CaNi2Si (P63/mmc) by SCAN => volume 17 Å³ per atom [experiment: volume = 17.16 Å³/atom (diffraction)]
Ga₇As₂Sb₅ (R3m) by DFT (r2SCAN) (remark: without LO-TO splitting) => maximum zone-center phonon frequency (no LO-TO splitting) 252 cm^-1